{"compound": "rutile GeO2", "space_group": "P42/mnm", "experiment": "band gap 4.68 eV (rutile, 10 K, optical absorption)", "method": "an optimally tuned hybrid with spin-orbit coupling", "theoretical bandgap energy [eV]": 4.6}
{"compound": "YAlSi", "space_group": "No. 187", "experiment": "YAlSi (Cmcm): volume 19.57 Å³/atom (diffraction)", "method": "r²SCAN+rVV10", "cell volume per atom [Å^3/atom]": 20}
{"compound": "KAsF6", "space_group": "P3m1", "experiment": "KAsF6 (R-3): volume 14.17 Å³/atom (291 K, diffraction)", "method": "r²SCAN+rVV10", "cell volume per atom [Å^3/atom]": 15}
{"compound": "TmNi4In", "space_group": "No. 216", "method": "r²SCAN", "remark": "4f moments left out", "magnetic moment per atom [μ_B/atom]": 0.0}
{"compound": "Ni3CuZn4", "space_group": "No. 139", "method": "r²SCAN", "ρ [g/cm³]": 8.84, "E_coh [eV per atom]": 3.18, "DOS at EF [per eV per atom]": 0.312}
{"compound": "TaRuPt4Si", "space_group": "P4/mmm", "system": "wavelength: 633, thickness: 10", "method": "r²SCAN", "reflectance at 633 nm [%]": 57, "−ε1/ε2 at 633 nm": 0.00, "CIE L*": 80, "a* (+ red, − green)": 1, "b* component in CIE L*a*b* color space": -1, "C*ab": 1}
{"compound": "RuIrInSn3", "space_group": "No. 160", "method": "PET-MAD, harmonic, on a structure that the potential relaxed and DFT didn't", "lowest Γ-point optical phonon frequency from a machine-learned potential (negative if imaginary) [cm-1]": 51, "ω_max(Γ) (MLIP, no LO-TO splitting) [cm-1]": 170, "lowest phonon frequency at cell-doubling wavevectors from a machine-learning potential (negative if imaginary) [cm-1]": 31, "wavenumber of the largest imaginary mode from a machine-learned force field (written as negative, 0 if absent) [cm-1]": 0, "MLIP maximum phonon frequency [cm-1]": 181, "average phonon frequency from a machine-learning interatomic potential [cm-1]": 115}
{"compound": "AgZnVO4", "space_group": "No. 82", "method": "HSE", "theoretical bandgap energy [eV]": 3.8}
{"compound": "K2CdGe2F12", "space_group": "No. 160", "system": "gap: G0W0", "method": "the Bethe-Salpeter equation (on r²SCAN's bands)", "S1 exciton binding energy (BSE) [eV]": 1.543, "energy separation from S1 to the first bright excitonic state [meV]": 573, "energy spacing from the lowest singlet exciton (S1) to the first nondark one [meV]": 528, "singlet–triplet energy gap ΔEST [meV]": 157.3}
{"compound": "La3Si3Cl2", "space_group": "No. 12", "method": "r²SCAN+rVV10, from the Fermi surface", "direction-averaged plasma frequency [eV]": 1.84}
{"compound": "LiPd2H2", "space_group": "No. 164", "method": "r²SCAN", "enthalpy of formation [eV per atom]": -0.3}
{"compound": "Ca2PbI6", "space_group": "No. 162", "method": "r²SCAN+rVV10", "theoretical bandgap energy [eV]": 3.3}
{"compound": "Ba2GeSe4", "space_group": "No. 11", "method": "r²SCAN+rVV10", "minimum optical phonon frequency at q = 0 [cm-1]": 34, "maximum zone-center phonon frequency with LO-TO splitting [cm-1]": 303, "mean infrared-active phonon frequency [cm-1]": 44}
{"compound": "RbIrPbH6", "space_group": "P3m1", "method": "r²SCAN", "ρ [g/cm³]": 6.31, "energy above the lowest-energy combination of other phases [meV atom⁻¹]": -2, "E_coh [eV per atom]": 2.95}
{"compound": "NaSrAs", "space_group": "No. 62", "method": "r²SCAN+rVV10", "remark": "without LO-TO splitting", "highest phonon wavenumber at q = 0 (without LO–TO splitting) [cm-1]": 207}
{"compound": "2H-SnS2", "space_group": "P-3m1", "experiment": "band gap 2.1 eV (berndtite)", "method": "HSE", "theoretical bandgap energy [eV]": 2.3}
{"compound": "monoclinic wolframite scandium orthoniobate", "method": "r²SCAN+rVV10", "remark": "without LO-TO splitting", "highest phonon wavenumber at q = 0 (without LO–TO splitting) [cm-1]": 826}
{"compound": "PdAsS", "space_group": "No. 198", "method": "r²SCAN", "width of the photon-energy range with indefinite permittivity [eV]": 0.00, "C*ab": 10, "CIE L*": 69, "a* (+ red, − green)": 8, "b* component in CIE L*a*b* color space": -6, "smallest principal value of ħω_p [eV]": 2.93}
{"compound": "YRh2", "space_group": "No. 227", "method": "anisotropic Eliashberg theory in r²SCAN", "anisotropic Migdal–Eliashberg critical temperature Tc calculated with r²SCAN [K]": 0.0}
{"compound": "NaCuAs", "space_group": "No. 129", "method": "GGA-PBE", "enthalpy of formation [eV per atom]": -0.3}
{"compound": "sodium hexafluorohafnate(IV)", "space_group": "No. 14", "method": "HSE", "theoretical minimum direct band gap [eV]": 9.30}
{"compound": "RhBO3", "space_group": "No. 167", "system": "temperature: 300", "method": "Boltzmann equation in r²SCAN", "avg. lattice thermal conductivity (LTC) at 300 K with the r2SCAN meta-GGA [W/(m K)]": 63.1}
{"compound": "pyrite-type osmium(IV) sulfide", "method": "HSE", "theoretical minimum direct band gap [eV]": 1.15}
{"compound": "YInAl2", "space_group": "P4/mmm", "method": "GGA-PBEsol", "phonon contribution to the resistivity at T = 300 K along the best-conducting axis [micro-ohm cm]": 9.03, "ratio of the largest to the smallest principal resistivity": 1.24, "line resistivity at 8 nm linewidth and 300 K (square cross-section) [micro-ohm cm]": 24.3}